Relaxed structures from a DFT study of Pt on Y's site in YOF (R-3m)

They can include metastable forms and reference structures, such as a clean host or a free molecule. Learned potentials proposed many of the starting structures, and made any amorphous part.

A periodic cell (F44O44PtY43, charge +2, atomic moments summing to 0.9 μB), relaxed in r2SCAN:
132
Lattice="-1.8981 -1.0959 12.5995 -11.3886 2.1917 -6.2998 3.7962 -10.9587 -6.2998" pbc="T T T"
O -7.646 -8.745 -10.252
O -7.593 -4.345 -8.634
O -5.908 -7.979 -8.529
Pt -7.659 -8.738 -8.288
Y -3.722 -8.873 -7.993
Y -5.722 -5.414 -7.992
F -3.921 -6.671 -7.153
F -1.881 -9.907 -6.998
F -7.568 -6.359 -6.967
F -9.467 -3.261 -7
F -7.581 -8.778 -6.148
F -1.954 -5.54 -5.679
F -0.002 -8.786 -5.64
F -3.689 -8.713 -5.592
F -5.61 -5.466 -5.612
F -9.531 -5.445 -5.621
F -7.612 -2.163 -5.59
F -9.531 1.122 -5.597
Y 1.844 -9.827 -4.672
Y -1.888 -9.867 -4.551
Y -7.568 -6.559 -4.633
Y -3.783 -6.591 -4.571
Y -0.003 -6.581 -4.572
Y -5.668 -3.297 -4.565
Y -7.569 -0.022 -4.573
Y -9.473 -3.292 -4.544
O -5.724 -7.709 -4.086
O -1.856 -7.674 -3.989
O 1.894 -7.717 -3.99
O -7.576 -4.399 -4.036
O -3.767 -4.394 -4
O -9.538 -1.085 -3.957
O -5.659 -1.114 -4.029
O -5.681 -9.866 -2.321
O -1.904 -9.888 -2.287
O -7.563 -6.585 -2.32
O -3.797 -6.602 -2.329
O 0.025 -6.562 -2.284
O -9.437 -3.305 -2.272
O -5.671 -3.309 -2.297
O -1.876 -3.286 -2.307
O -7.509 -0.063 -2.349
O -3.76 -0.009 -2.312
O 2.06 -9.939 -2.212
O -11.219 0.324 -2.223
Y -9.456 -7.677 -1.798
Y -5.68 -7.685 -1.778
Y 0.001 -4.382 -1.766
Y -1.873 -1.103 -1.779
Y -1.882 -7.679 -1.739
Y 1.922 -7.591 -1.702
Y -7.558 -4.42 -1.742
Y -3.772 -4.401 -1.741
Y -9.364 -1.117 -1.685
Y -5.627 -1.131 -1.745
F 0.068 -8.807 -0.782
F -7.581 -8.784 -0.706
F -3.786 -8.764 -0.681
F -9.482 -5.526 -0.691
F -5.646 -5.488 -0.672
F -1.901 -5.489 -0.696
F -7.535 -2.203 -0.66
F -3.753 -2.204 -0.685
F 0.026 -2.189 -0.689
F -9.149 0.904 -0.577
F -0.016 -10.931 0.68
F -9.469 -7.734 0.68
F -5.713 -7.689 0.666
F -1.844 -7.683 0.673
F -7.59 -4.462 0.705
F -3.734 -4.361 0.738
F 0.004 -4.378 0.668
F -9.501 -1.199 0.696
F -5.622 -1.094 0.718
F -1.849 -1.08 0.683
Y -7.54 -8.772 1.639
Y 0.027 -2.241 1.642
Y -3.782 -8.781 1.73
Y 0.021 -8.771 1.707
Y -9.479 -5.491 1.726
Y -5.677 -5.496 1.741
Y -1.881 -5.492 1.747
Y -11.381 -2.198 1.706
Y -7.582 -2.21 1.733
Y -3.787 -2.196 1.736
Y -9.451 1.077 1.671
O 1.971 -9.89 2.206
O -11.373 0.054 2.208
O -1.891 -9.865 2.27
O -5.727 -9.838 2.339
O -3.79 -6.6 2.276
O 0.012 -6.56 2.302
O -9.482 -3.308 2.283
O -5.695 -3.312 2.269
O -7.582 -0.01 2.264
O -3.73 0.035 2.343
O -7.579 -6.685 2.366
O -1.795 -3.251 2.373
O -11.398 -2.164 3.947
O -3.769 -8.803 4.014
O 0.041 -8.782 3.956
O -5.701 -5.482 4.017
O -1.919 -5.502 4.013
O -7.595 -2.186 4.006
O -3.839 -2.224 3.969
Y -1.867 -9.868 4.529
Y -3.802 -6.616 4.549
Y -9.5 -3.257 4.543
Y -11.379 0.017 4.494
Y 0.022 -6.586 4.552
Y -5.717 -3.302 4.552
Y -1.975 -3.325 4.607
Y -3.844 -0.058 4.6
Y -7.607 0.004 4.555
F 0.01 -4.267 5.45
F 0.019 -10.954 5.603
F -1.856 -7.691 5.605
F -7.633 -4.394 5.602
F -3.784 -4.387 5.598
F -2.067 -1.23 5.61
F -9.529 -1.083 5.606
F -5.687 -1.104 5.612
F 0.028 -6.545 6.957
F -1.868 -3.357 6.98
F -5.693 -3.32 6.954
F -7.624 -0.004 6.991
Y -3.796 -4.399 8.019
Y -5.684 -1.106 8.018
Y -1.901 -1.11 7.956
O -3.777 -2.203 8.542
O -1.908 -5.512 8.56
O -1.89 -1.099 10.265

A periodic cell (F22O22PtY21, charge +3), relaxed in HSE06 with forces of up to 0.27 eV/Å left:
66
Lattice="7.5924 -6.5752 0 -7.5924 -2.1917 6.2998 -1.8981 -7.6711 -6.2998" pbc="T T T"
F -0.064 -8.771 -5.571
Y 3.72 -13.117 -4.702
Y -1.891 -9.911 -4.656
Y 1.863 -9.868 -4.503
O 1.997 -14.171 -3.881
O 3.786 -11.093 -3.92
O -1.922 -7.64 -3.936
O 1.805 -7.621 -3.923
O -0.071 -10.912 -3.84
O 5.699 -9.75 -2.377
O -0.014 -13.204 -2.255
O 1.998 -9.868 -2.299
O -1.892 -9.457 -2.181
O -0.33 -6.796 -2.173
O -3.46 -6.765 -2.141
Pt -1.9 -7.665 -2.012
Y -3.946 -11.024 -1.653
Y 3.891 -10.853 -1.685
Y -5.762 -7.782 -1.671
Y 1.994 -7.738 -1.661
Y -0.02 -4.265 -1.693
Y 0.168 -11.024 -1.636
F 2.07 -12.127 -0.853
F -1.925 -11.855 -0.851
F 1.739 -5.556 -0.9
F -5.741 -12.04 -0.657
F -7.585 -8.806 -0.671
F 3.837 -8.765 -0.673
F -0.017 -2.187 -0.701
F -4.064 -8.964 -0.593
F 0.304 -8.961 -0.574
F -1.855 -5.145 -0.613
F -1.882 -7.665 0.059
F -1.896 -14.208 0.625
F 0.041 -11.21 0.697
F -5.771 -7.612 0.701
F 5.743 -7.642 0.691
F 3.665 -4.396 0.682
F 0.126 -4.326 0.725
F -3.838 -11.094 0.814
F 2.036 -7.549 0.753
F -3.819 -4.336 0.767
Y -7.557 -8.738 1.623
Y -1.896 -12.064 1.73
Y -3.83 -8.797 1.71
Y 0.026 -8.746 1.687
Y -1.912 -5.433 1.724
Y 3.81 -8.748 1.764
Y -5.675 -5.491 1.765
Y 1.884 -5.47 1.817
O -1.877 -9.788 2.179
O -3.749 -6.628 2.236
O -0.063 -6.567 2.242
O 1.866 -9.849 2.259
O -7.605 -6.706 2.421
O -1.805 -3.244 2.394
O -3.788 -8.799 3.988
O -0.008 -8.723 3.988
O -5.691 -5.455 3.977
O -1.969 -5.484 4.006
O -3.866 -2.232 3.963
Y -1.88 -9.793 4.487
Y -3.837 -6.606 4.515
Y -0.06 -6.553 4.517
Y -5.738 -3.284 4.515
F -1.948 -7.64 5.62

A periodic cell (F22O22PtY21, charge +2, net moment 1 μB), relaxed in HSE06 with forces of up to 0.14 eV/Å left:
66
Lattice="7.5924 -6.5752 0 -7.5924 -2.1917 6.2998 -1.8981 -7.6711 -6.2998" pbc="T T T"
F -0.068 -8.761 -5.52
Y 3.708 -13.138 -4.608
Y -1.907 -9.852 -4.581
Y 1.879 -9.87 -4.524
O 1.911 -14.207 -3.951
O 1.902 -7.651 -3.982
O 3.794 -11.083 -3.916
O -0.108 -10.945 -3.894
O -1.913 -7.491 -3.892
O 1.961 -9.882 -2.33
O 5.704 -9.783 -2.309
O -0.008 -13.192 -2.25
O -1.901 -9.346 -2.249
O -3.715 -6.864 -2.173
O -0.07 -6.899 -2.203
Pt -1.895 -7.497 -1.942
Y 5.712 -7.625 -1.776
Y -3.906 -10.961 -1.652
Y 0.1 -10.98 -1.662
Y 3.832 -10.919 -1.716
Y -5.744 -7.768 -1.68
Y 1.959 -7.751 -1.672
Y 0.022 -4.32 -1.701
F -1.866 -5.513 -1.069
F -1.913 -11.827 -0.892
F 1.989 -12.046 -0.758
F -5.735 -12.008 -0.655
F 3.815 -8.802 -0.657
F 1.811 -5.496 -0.746
F 0.021 -2.204 -0.671
F -7.585 -8.823 -0.64
F -4.111 -9.014 -0.513
F 0.318 -9.022 -0.519
F -1.888 -7.649 0.168
F -1.875 -14.15 0.624
F -0.003 -11.204 0.737
F 5.752 -7.653 0.727
F -5.763 -7.594 0.711
F 1.983 -7.596 0.747
F -3.66 -4.406 0.692
F -0.086 -4.378 0.684
F 3.708 -4.359 0.709
F -3.78 -11.145 0.803
Y -7.519 -8.76 1.704
Y -3.796 -8.796 1.729
Y 0.031 -8.773 1.707
Y -1.886 -12.083 1.782
Y 3.805 -8.755 1.76
Y -5.677 -5.512 1.761
Y -1.897 -5.454 1.814
Y 1.869 -5.486 1.798
O 1.9 -9.888 2.247
O -1.873 -9.807 2.233
O -3.748 -6.626 2.276
O -0.05 -6.591 2.277
O -7.581 -6.689 2.427
O -1.816 -3.246 2.418
O -3.787 -8.794 4.032
O 0.011 -8.752 4.008
O -5.673 -5.476 3.993
O -1.944 -5.486 4.04
O -3.865 -2.221 3.96
Y -5.719 -3.296 4.529
Y -3.816 -6.613 4.554
Y -0.023 -6.569 4.559
F -1.919 -7.66 5.662

A periodic cell (F22O22PtY21, charge +1, net moment 2 μB), relaxed in HSE06:
66
Lattice="7.5924 -6.5752 0 -7.5924 -2.1917 6.2998 -1.8981 -7.6711 -6.2998" pbc="T T T"
F -0.064 -8.768 -5.565
Y 3.758 -13.145 -4.59
Y -1.885 -9.91 -4.567
Y 1.895 -9.879 -4.524
O 3.795 -11.046 -3.959
O 1.864 -7.651 -3.973
O 1.951 -14.21 -3.934
O -0.017 -10.948 -3.916
O -1.906 -7.668 -3.902
O 5.692 -9.795 -2.355
O -0.016 -13.188 -2.275
O 1.964 -9.874 -2.311
O -1.891 -9.703 -2.217
O -3.635 -6.681 -2.201
O -0.143 -6.693 -2.215
Pt -1.899 -7.677 -1.957
Y 5.698 -7.64 -1.776
Y -3.85 -10.966 -1.698
Y 0.066 -10.965 -1.686
Y 3.855 -10.937 -1.708
Y -5.703 -7.732 -1.696
Y 1.92 -7.718 -1.698
Y -0.025 -4.361 -1.704
F 1.962 -12.08 -0.768
F 1.838 -5.511 -0.766
F -5.716 -12.032 -0.662
F -1.915 -12.006 -0.745
F -7.565 -8.798 -0.662
F 3.824 -8.781 -0.668
F -0.011 -2.223 -0.684
F -4.072 -8.952 -0.571
F 0.285 -8.946 -0.563
F -1.876 -5.153 -0.583
F -1.897 -7.668 0.159
F -1.885 -14.275 0.682
F 0.009 -11.122 0.722
F 5.747 -7.652 0.713
F -5.758 -7.614 0.729
F 1.994 -7.597 0.748
F 3.736 -4.392 0.696
F -3.798 -11.069 0.78
F -3.851 -4.364 0.762
F 0.095 -4.358 0.754
Y -1.895 -12.069 1.742
Y -7.563 -8.755 1.719
Y -3.815 -8.791 1.715
Y 0.017 -8.77 1.705
Y -1.906 -5.459 1.723
Y 3.797 -8.767 1.758
Y -5.691 -5.493 1.767
Y 1.896 -5.485 1.788
O -1.886 -9.8 2.224
O 1.865 -9.86 2.288
O -3.748 -6.623 2.257
O -0.054 -6.598 2.26
O -1.853 -3.28 2.337
O -7.6 -6.649 2.379
O -3.798 -8.792 4.006
O -0.005 -8.757 4.017
O -5.683 -5.483 3.994
O -1.928 -5.478 4.013
O -3.838 -2.224 3.965
Y -3.804 -6.598 4.538
Y -0.031 -6.573 4.541
Y -5.716 -3.296 4.545
F -1.925 -7.658 5.64

A periodic cell (F22O22PtY21, net moment 1 μB), relaxed in HSE06 with forces of up to 0.25 eV/Å left:
66
Lattice="7.5924 -6.5752 0 -7.5924 -2.1917 6.2998 -1.8981 -7.6711 -6.2998" pbc="T T T"
F -0.014 -8.779 -5.612
Y -1.887 -9.97 -4.65
Y 3.731 -13.115 -4.515
Y 1.909 -9.855 -4.539
O 0.008 -10.978 -3.978
O 3.808 -10.921 -4.026
O -1.856 -7.69 -3.989
O 1.915 -7.65 -4.018
O -3.987 -6.468 -2.382
O 0.03 -13.18 -2.289
O -1.911 -9.874 -2.276
O 1.922 -9.856 -2.271
O 5.707 -9.834 -2.322
Pt -1.112 -8.133 -2.308
O 0.002 -6.572 -2.282
Y -5.624 -7.691 -1.756
Y 2.014 -7.676 -1.757
Y 0.08 -11.052 -1.735
Y 3.838 -11.013 -1.732
Y -3.849 -10.946 -1.71
Y 5.694 -7.654 -1.746
Y -0.055 -4.364 -1.72
F -1.875 -12.058 -0.716
F -5.705 -12.043 -0.676
F -7.576 -8.786 -0.679
F -0.062 -8.753 -0.673
F 3.841 -8.725 -0.674
F 1.899 -5.513 -0.724
F -0.015 -2.205 -0.681
F 1.871 -12.035 -0.638
F -3.959 -8.865 -0.628
F -1.889 -5.279 -0.602
F 1.858 -7.704 0.646
F -1.886 -14.303 0.706
F -3.776 -10.997 0.695
F -0.019 -10.944 0.687
F -5.718 -7.626 0.694
F 5.774 -7.642 0.722
F -3.843 -4.358 0.723
F 0.078 -4.383 0.693
F 3.777 -4.377 0.705
F -1.9 -7.649 0.86
Y -7.498 -8.722 1.63
Y -1.907 -12.041 1.741
Y 3.786 -8.79 1.731
Y -3.751 -8.736 1.678
Y -1.915 -5.509 1.715
Y 1.911 -5.512 1.744
Y -0.038 -8.739 1.762
Y -5.71 -5.457 1.759
O 3.77 -6.63 2.247
O -1.899 -9.869 2.305
O 1.863 -9.85 2.302
O -7.597 -6.609 2.31
O -3.835 -6.55 2.312
O 0.017 -6.55 2.323
O -1.859 -3.284 2.294
O -3.772 -8.756 3.982
O -0.011 -8.752 4.019
O -5.726 -5.467 4.024
O -1.916 -5.471 4.008
O -3.813 -2.234 3.964
Y -5.702 -3.282 4.541
Y -3.807 -6.564 4.555
Y -0.016 -6.559 4.561
F -1.92 -7.655 5.607

A periodic cell (F22O22PtY21, charge -1), relaxed in HSE06 with forces of up to 0.11 eV/Å left:
66
Lattice="7.5924 -6.5752 0 -7.5924 -2.1917 6.2998 -1.8981 -7.6711 -6.2998" pbc="T T T"
F 0.005 -8.786 -5.619
Y -1.887 -9.926 -4.593
Y 3.773 -13.14 -4.493
Y 1.914 -9.859 -4.541
O 0.035 -10.99 -4.001
O 3.817 -10.928 -4.022
O -1.868 -7.686 -4.019
O 1.938 -7.665 -4.034
O -4.008 -6.46 -2.364
O 0.02 -13.17 -2.291
O -1.922 -9.967 -2.322
O 1.929 -9.863 -2.278
O 5.699 -9.833 -2.315
Pt -1.042 -8.171 -2.299
O 0.072 -6.509 -2.327
Y 0.049 -11.012 -1.752
Y 1.964 -7.669 -1.772
Y 3.829 -11.006 -1.731
Y -3.827 -10.936 -1.737
Y -5.642 -7.686 -1.745
Y 5.685 -7.659 -1.739
Y -0.052 -4.377 -1.728
F -5.699 -12.053 -0.682
F -1.875 -12.086 -0.695
F -7.587 -8.786 -0.682
F 3.821 -8.728 -0.679
F 1.927 -5.49 -0.691
F -0.014 -2.193 -0.683
F 1.845 -12.033 -0.63
F -3.964 -8.861 -0.627
F -0.017 -8.768 -0.636
F -1.893 -5.281 -0.601
F -1.889 -14.286 0.699
F -3.767 -11 0.681
F -0.031 -10.932 0.692
F 1.869 -7.691 0.661
F 5.737 -7.656 0.703
F -5.729 -7.631 0.709
F -3.864 -4.363 0.708
F 0.07 -4.376 0.704
F 3.813 -4.385 0.704
F -1.901 -7.651 0.868
Y -1.905 -12.043 1.738
Y 3.783 -8.787 1.729
Y -7.539 -8.742 1.695
Y -3.76 -8.737 1.681
Y -1.912 -5.5 1.71
Y 1.918 -5.504 1.743
Y -0.041 -8.739 1.759
Y -5.722 -5.458 1.756
O -1.906 -9.867 2.31
O 1.858 -9.851 2.305
O -7.606 -6.566 2.292
O 0.02 -6.551 2.321
O 3.775 -6.628 2.259
O -3.835 -6.545 2.309
O -1.9 -3.296 2.265
O -3.783 -8.751 3.985
O -0.015 -8.754 4.016
O -5.719 -5.47 4.025
O -1.907 -5.475 4.004
O -3.819 -2.229 3.968
Y -3.802 -6.565 4.555
Y -0.008 -6.559 4.566
Y -5.705 -3.283 4.551
F -1.91 -7.66 5.602

A periodic cell (F22O22PtY21, charge -2, net moment 1 μB), relaxed in HSE06 with forces of up to 0.13 eV/Å left:
66
Lattice="7.5924 -6.5752 0 -7.5924 -2.1917 6.2998 -1.8981 -7.6711 -6.2998" pbc="T T T"
F 0.071 -8.823 -5.65
Y 3.806 -13.177 -4.567
Y 1.926 -9.873 -4.568
Y -1.888 -9.934 -4.51
O -1.89 -7.747 -4.301
O 0.084 -10.978 -4.004
O 3.798 -10.984 -4.019
O 1.919 -7.685 -4.026
O -1.892 -10.12 -2.37
O 0.011 -13.173 -2.272
O 1.942 -9.878 -2.328
O 5.685 -9.814 -2.321
Pt -1.89 -6.756 -2.313
O -3.917 -6.571 -2.293
O 0.139 -6.566 -2.299
Y 3.82 -10.972 -1.748
Y -3.768 -10.938 -1.738
Y -0.005 -10.935 -1.735
Y -5.68 -7.719 -1.72
Y 1.902 -7.722 -1.736
Y 5.688 -7.668 -1.742
Y -0.041 -4.39 -1.732
F -5.68 -12.092 -0.703
F -1.897 -12.1 -0.652
F 1.882 -12.052 -0.674
F -7.591 -8.793 -0.674
F 3.768 -8.804 -0.697
F 1.922 -5.471 -0.68
F -0.019 -2.203 -0.69
F -3.981 -8.888 -0.601
F 0.186 -8.884 -0.602
F -1.902 -5.092 -0.432
F -1.878 -14.227 0.669
F -3.771 -11.022 0.708
F -0.032 -11.016 0.723
F 5.608 -7.718 0.652
F -5.742 -7.639 0.717
F 1.934 -7.634 0.713
F -3.925 -4.375 0.742
F 3.822 -4.42 0.683
F 0.111 -4.378 0.751
F -1.912 -7.64 0.851
Y -7.586 -8.778 1.739
Y -3.777 -8.765 1.708
Y -0.041 -8.751 1.701
Y 3.77 -8.792 1.744
Y -1.901 -12.087 1.752
Y -5.728 -5.47 1.753
Y -1.91 -5.509 1.775
Y 1.924 -5.486 1.774
O -1.904 -9.87 2.289
O 1.838 -9.857 2.307
O -7.592 -6.576 2.315
O -3.836 -6.571 2.327
O 0.021 -6.569 2.321
O 3.805 -6.601 2.309
O -1.954 -3.316 2.28
O -3.789 -8.773 4.011
O -0.021 -8.76 4.015
O -5.716 -5.476 4.02
O -1.9 -5.51 4.026
O -3.84 -2.227 3.983
Y -3.818 -6.585 4.567
Y 0.008 -6.568 4.57
Y -5.721 -3.296 4.559
F -1.893 -7.68 5.628

A periodic cell (F22O22PtY21, charge -3), relaxed in HSE06 with forces of up to 0.13 eV/Å left:
66
Lattice="7.5924 -6.5752 0 -7.5924 -2.1917 6.2998 -1.8981 -7.6711 -6.2998" pbc="T T T"
F 0.169 -8.91 -5.692
O -1.886 -7.828 -4.658
Y -1.871 -9.948 -4.55
Y 1.945 -9.89 -4.554
Y 3.89 -13.213 -4.522
Y -0.081 -6.612 -4.519
O 0.102 -10.993 -3.984
O 3.809 -10.99 -4.016
O 1.905 -7.685 -4.01
O -1.876 -10.078 -2.387
O 5.675 -9.738 -2.384
O 0.01 -13.18 -2.26
O 1.942 -9.882 -2.327
O -3.897 -6.573 -2.253
O 0.121 -6.568 -2.264
Pt -1.888 -6.632 -2.206
Y 3.874 -10.974 -1.734
Y -3.752 -10.924 -1.75
Y 0.004 -10.925 -1.74
Y -5.672 -7.713 -1.698
Y 1.895 -7.721 -1.738
Y 5.685 -7.65 -1.732
Y -0.114 -4.397 -1.709
F -5.612 -12.121 -0.727
F -1.907 -12.059 -0.684
F 1.87 -12.057 -0.67
F -7.589 -8.801 -0.662
F 3.72 -8.834 -0.705
F 1.953 -5.496 -0.684
F -0.038 -2.209 -0.693
F -3.982 -8.895 -0.59
F 0.196 -8.888 -0.583
F -1.916 -4.514 -0.25
F -1.869 -14.159 0.647
F 5.488 -7.737 0.607
F -3.772 -11.013 0.725
F -0.037 -11.022 0.726
F -5.749 -7.638 0.736
F 1.946 -7.634 0.735
F 3.827 -4.431 0.697
F -1.922 -7.59 0.831
F -4.004 -4.394 0.809
F 0.204 -4.411 0.76
Y -1.905 -12.075 1.745
Y -3.798 -8.754 1.716
Y -0.049 -8.736 1.708
Y 3.764 -8.8 1.754
Y -5.754 -5.484 1.786
Y -1.915 -5.497 1.767
Y 1.96 -5.494 1.787
O 1.807 -9.85 2.332
O -1.909 -9.821 2.265
O -7.607 -6.574 2.329
O -3.838 -6.574 2.344
O 0.027 -6.567 2.321
O 3.825 -6.61 2.347
O -1.95 -3.302 2.305
O -3.79 -8.778 4.013
O -0.026 -8.751 4.023
O -5.721 -5.478 4.042
O -1.883 -5.506 4.003
O -3.847 -2.235 3.997
Y -3.817 -6.583 4.579
Y 0.005 -6.569 4.575
Y -5.73 -3.297 4.582
F -1.892 -7.653 5.627

A periodic cell (F22O22PtY21, charge +1), relaxed in HSE06 with forces of up to 0.13 eV/Å left:
66
Lattice="7.5924 -6.5752 0 -7.5924 -2.1917 6.2998 -1.8981 -7.6711 -6.2998" pbc="T T T"
F -0.067 -8.756 -5.51
Y 3.702 -13.156 -4.556
Y 1.896 -9.874 -4.543
Y -1.906 -9.818 -4.536
O 1.947 -7.673 -4.015
O 3.795 -11.073 -3.926
O -0.098 -10.951 -3.928
O -1.907 -7.454 -3.881
O -0.022 -13.177 -2.263
O 1.95 -9.891 -2.343
O 5.703 -9.806 -2.308
O -1.909 -9.396 -2.272
O 0.041 -6.861 -2.209
O -3.826 -6.847 -2.187
Pt -1.897 -7.449 -1.924
Y 5.715 -7.647 -1.766
Y 3.803 -10.97 -1.73
Y -3.857 -10.91 -1.684
Y 0.045 -10.931 -1.692
Y -5.755 -7.757 -1.689
Y 1.96 -7.754 -1.688
Y 0.036 -4.37 -1.708
F -1.876 -5.513 -1.072
F -1.912 -11.858 -0.88
F -5.725 -12 -0.66
F 1.934 -12.013 -0.726
F 3.829 -8.819 -0.651
F 1.863 -5.468 -0.705
F 0.025 -2.213 -0.67
F -7.594 -8.831 -0.635
F -4.129 -9.014 -0.502
F 0.31 -9.02 -0.517
F -1.898 -7.619 0.221
F -1.868 -14.141 0.628
F -5.765 -7.591 0.718
F 1.962 -7.614 0.731
F 5.758 -7.645 0.738
F -3.678 -4.431 0.686
F -0.092 -4.402 0.677
F 3.737 -4.355 0.716
F -0.025 -11.174 0.752
F -3.753 -11.148 0.783
Y -3.78 -8.789 1.721
Y 0.025 -8.778 1.705
Y 3.795 -8.764 1.749
Y -1.885 -12.091 1.786
Y -7.506 -8.771 1.755
Y -5.684 -5.511 1.754
Y -1.897 -5.462 1.806
Y 1.86 -5.486 1.783
O -1.874 -9.813 2.245
O 1.896 -9.891 2.251
O -3.751 -6.623 2.284
O -0.051 -6.602 2.282
O 3.768 -6.563 2.314
O -7.573 -6.672 2.415
O -1.832 -3.256 2.382
O -3.774 -8.789 4.034
O 0.011 -8.761 4.01
O -5.667 -5.483 3.995
O -1.93 -5.476 4.033
O -3.861 -2.224 3.951
Y -5.713 -3.302 4.537
Y -3.798 -6.604 4.561
Y -0.018 -6.569 4.569
F -1.908 -7.662 5.667

A periodic cell (F22O22PtY21, charge +3), relaxed in DD-RSH-CAM with forces of up to 0.37 eV/Å left:
66
Lattice="7.5924 -6.5752 0 -7.5924 -2.1917 6.2998 -1.8981 -7.6711 -6.2998" pbc="T T T"
F -0.067 -8.772 -5.561
Y 3.717 -13.117 -4.715
Y -1.888 -9.913 -4.665
Y 1.869 -9.872 -4.499
O 2.001 -14.171 -3.877
O 3.794 -11.1 -3.918
O -1.922 -7.635 -3.94
O 1.803 -7.623 -3.923
O -0.065 -10.913 -3.835
O 5.698 -9.744 -2.381
O -0.016 -13.21 -2.255
O 2.003 -9.868 -2.303
O -1.895 -9.438 -2.186
O -0.342 -6.799 -2.17
O -3.445 -6.771 -2.133
Pt -1.898 -7.662 -2.018
Y 3.894 -10.848 -1.685
Y -5.767 -7.789 -1.668
Y 1.998 -7.746 -1.658
Y -0.023 -4.259 -1.691
Y -3.955 -11.023 -1.649
Y 0.178 -11.028 -1.634
F 2.073 -12.131 -0.878
F -1.928 -11.839 -0.872
F 1.729 -5.563 -0.933
F -5.736 -12.035 -0.654
F -7.575 -8.812 -0.666
F 3.832 -8.768 -0.672
F -0.012 -2.19 -0.701
F -4.1 -8.985 -0.571
F 0.334 -8.981 -0.553
F -1.854 -5.104 -0.594
F -1.88 -7.665 0.001
F -1.894 -14.202 0.617
F 0.044 -11.234 0.689
F -5.781 -7.604 0.7
F 5.746 -7.643 0.696
F 3.664 -4.404 0.684
F 0.139 -4.318 0.727
F -3.835 -11.101 0.825
F 2.04 -7.541 0.758
F -3.826 -4.335 0.775
Y -7.553 -8.734 1.614
Y -1.893 -12.063 1.735
Y -3.84 -8.802 1.719
Y 0.031 -8.745 1.695
Y -1.916 -5.42 1.733
Y 3.806 -8.748 1.766
Y -5.679 -5.493 1.771
Y 1.886 -5.469 1.826
O -1.876 -9.781 2.176
O -3.751 -6.631 2.235
O -0.067 -6.563 2.242
O 1.858 -9.851 2.261
O -7.609 -6.708 2.427
O -1.805 -3.241 2.395
O -3.787 -8.804 3.992
O -0.007 -8.72 3.994
O -5.689 -5.453 3.976
O -1.974 -5.482 4.01
O -3.87 -2.234 3.958
Y -1.88 -9.791 4.484
Y -3.837 -6.609 4.51
Y -0.064 -6.551 4.514
Y -5.737 -3.284 4.514
F -1.95 -7.641 5.62

A periodic cell (F22O22PtY21, charge +2, net moment 1 μB), relaxed in DD-RSH-CAM with forces of up to 0.15 eV/Å left:
66
Lattice="7.5924 -6.5752 0 -7.5924 -2.1917 6.2998 -1.8981 -7.6711 -6.2998" pbc="T T T"
F -0.072 -8.763 -5.509
Y 3.708 -13.141 -4.607
Y -1.905 -9.85 -4.581
Y 1.883 -9.871 -4.525
O 1.904 -7.654 -3.98
O 1.909 -14.211 -3.947
O 3.798 -11.084 -3.911
O -0.106 -10.949 -3.886
O -1.914 -7.474 -3.894
O -0.008 -13.197 -2.251
O 1.962 -9.881 -2.334
O 5.704 -9.774 -2.314
O -1.902 -9.328 -2.263
O -3.712 -6.877 -2.176
O -0.072 -6.916 -2.208
Pt -1.895 -7.494 -1.96
Y 5.71 -7.624 -1.775
Y 0.111 -10.986 -1.656
Y 3.833 -10.915 -1.714
Y -5.743 -7.772 -1.674
Y 1.959 -7.756 -1.67
Y 0.021 -4.316 -1.696
Y -3.916 -10.966 -1.645
F -1.866 -5.498 -1.109
F -1.914 -11.811 -0.912
F 1.993 -12.048 -0.765
F 1.806 -5.498 -0.756
F -5.736 -12.003 -0.653
F 3.81 -8.803 -0.657
F 0.023 -2.205 -0.671
F -7.578 -8.827 -0.636
F -4.132 -9.029 -0.503
F 0.34 -9.038 -0.508
F -1.885 -7.639 0.127
F -1.873 -14.138 0.618
F -0.003 -11.216 0.736
F 5.756 -7.653 0.736
F -5.771 -7.592 0.716
F -3.654 -4.406 0.695
F -0.089 -4.373 0.689
F 3.709 -4.364 0.716
F -3.778 -11.15 0.809
F 1.984 -7.593 0.753
Y -7.519 -8.763 1.704
Y -3.803 -8.8 1.729
Y 0.037 -8.772 1.707
Y -1.886 -12.079 1.781
Y 3.802 -8.755 1.758
Y -5.682 -5.514 1.763
Y 1.871 -5.488 1.801
Y -1.899 -5.443 1.825
O 1.899 -9.89 2.25
O -1.871 -9.797 2.232
O -3.749 -6.628 2.28
O -0.054 -6.588 2.282
O -7.583 -6.69 2.434
O -1.817 -3.243 2.426
O -3.786 -8.792 4.032
O 0.009 -8.75 4.009
O -5.672 -5.475 3.991
O -1.946 -5.49 4.042
O -3.868 -2.221 3.957
Y -5.719 -3.296 4.53
Y -3.817 -6.612 4.559
Y -0.022 -6.569 4.563
F -1.92 -7.663 5.666
